Simulation summary

We ran vdW-DF-cx on a vanadium substitutional on cadmium in CdCN₂ (space group R3̄m) (12.5% V) (remark: doubtful) and found that its calculated max. energy gap near EF is 1.607 eV.

We ran TPSS on Cd₄FeOTe₂Se₂ (space group C2) (remark: doubtful: the run may have ended in a false, metastable or unconverged electronic or spin state) and found that its density of states within about 0.4 eV of the Fermi energy is 0.222 states/eV per atom and its spin polarisation near the Fermi level is -85.90 %.

When a neutral magnesium vacancy (site 4 of 5) in Mg₁₄AgIn (space group P4/mmm) (32-atom cell, from the pure elements) is calculated with r2SCAN-L (remark: doubtful: it includes the strain energy of another functional's geometry), the defect formation enthalpy ΔHf is 0.96 eV.

We ran r2SCAN+D3(BJ) on HfNiSb (space group Pmma) and found that its calculated VBM–CBM gap is 0.00 eV.

When the (100) surface of MoAs2 (space group Cmc21) (9.7 Å film) is calculated with optB88-vdW, the density of states within about 0.2 eV of the Fermi energy is 0.721 states/eV per atom.

When a neutral manganese vacancy in YMn₂Ga₂C (space group P4/mmm) (24-atom cell) is calculated with DFT (PBEsol) (remark: doubtful), the density of states within about 0.4 eV of the Fermi energy is 0.592 states/eV per atom, the spin polarisation near the Fermi level is -16.39 %, the cell spin magnetic moment is 4.465 μ_B and the largest local magnetic moment (spin contribution) is 1.608 μ_B.

We ran r2SCAN meta-GGA on a neutral Po vacancy in ZnPo (space group F-43m) (32-atom cell, Zn-rich) (remark: doubtful) and found that its defect formation enthalpy ΔHf is 2.55 eV.

We ran HSE06 hybrid DFT on Sc₃Ru₂IrAl₃ (space group P6̄2m) (remark: doubtful: it includes the strain energy of another functional's geometry) and found that its ΔHf is -0.80 eV/atom.

When the (100) surface of CaAlSiN3 (space group P21) (4.9 Å film) is calculated with r2SCAN+D3(BJ), the IP is 3.43 eV.

When a (0 1 0)-oriented ordered Mg₀.₂Zn₀.₈O surface (space group Immm) (6.4 Å film) is calculated with HISS, the EA is 2.62 eV. Experimentally, Mg0.2Zn0.8O (P63mc) has an electron affinity of 3.7 eV (film, UPS and UV-vis Tauc gap).

When Ti₄NiPt₃Ge₄ (space group P4̄3m) is calculated with HSE06 hybrid DFT, the calculated VBM–CBM gap is 1.07 eV.

We ran r2SCAN meta-GGA on a (1 0 0)-oriented Hf₂TiGa₂ surface (space group P4/mbm) (3.5 Å film) and found that its calculated VBM–CBM gap is 0.00 eV.

We ran r2SCAN+D3(BJ) on a neutral sulfur-on-selenium antisite (site 3 of 4) in Hf₃Ti₂S₂Se₈ (space group C2/m) (45-atom cell) and found that its average outward displacement of the defect's nearest neighbors is -0.026 Å and its largest displacement of a host atom is 0.034 Å.

When a (101̄0)-oriented MgCd₃Zn₂S₆ surface (space group P31m) (12.0 Å film) is calculated with EV93, the IP is 5.87 eV.

We ran optB88-vdW on Cd substituting for Fe in CaFeSbO5 (space group C2/c) (1 in 4) and found that its calculated max. energy gap near EF is 0.309 eV and its calculated gap between the highest occupied and lowest unoccupied levels is 0.309 eV.

When a (001) film of MnAsSe (about 8 Å thick (on the ordered crystal's own axes), with Sb for the outermost As) is calculated with DFT (PBEsol), the calculated VBM–CBM gap is 0.00 eV.

We ran HSE06 hybrid DFT on In substituting for V in Y2V2O7 (space group Fd-3m) (1 in 8) (remark: doubtful: it includes the strain energy of another functional's geometry) and found that its substitution energy is 4.91 eV.

We ran r2SCAN meta-GGA on a (1 1 0)-oriented CrRu₂Zn surface (space group P4/mmm) (8.1 Å film) and found that its γ_surf is 2.53 J m⁻².

When a (1 1 0)-oriented MgGa₂ surface (space group I4/mmm) (6.4 Å film) is calculated with HSE06 hybrid DFT (remark: doubtful: it includes the strain energy of another functional's geometry), the γ_surf is 0.57 J m⁻².

When Ca2RuZn6 (space group P-3m1) is calculated with DFT (PBEsol), the incompressibility is 72 GPa.

When a neutral platinum-on-tin antisite in Sn₂PtSe₆ (space group P3̄1m) (27-atom cell, from the pure elements) is calculated with r2SCAN+rVV10, the defect formation enthalpy ΔHf is 0.16 eV.

When a neutral sulfur vacancy in Cd₂OS (space group P3m1) (36-atom cell, from the pure elements) is calculated with DFT (PBEsol), the defect formation enthalpy ΔHf is 1.32 eV.

We ran OFR2 on Pt₅Cu₇ (space group P3m1) (remark: doubtful: it includes the strain energy of another functional's geometry) and found that its ΔHf is -0.09 eV/atom.

When the (010) surface of MgZn4Se4Te (space group Imm2) (6.1 Å film) is calculated with r2SCAN+D3(BJ)-ATM, the calculated minimum direct energy gap is 1.958 eV.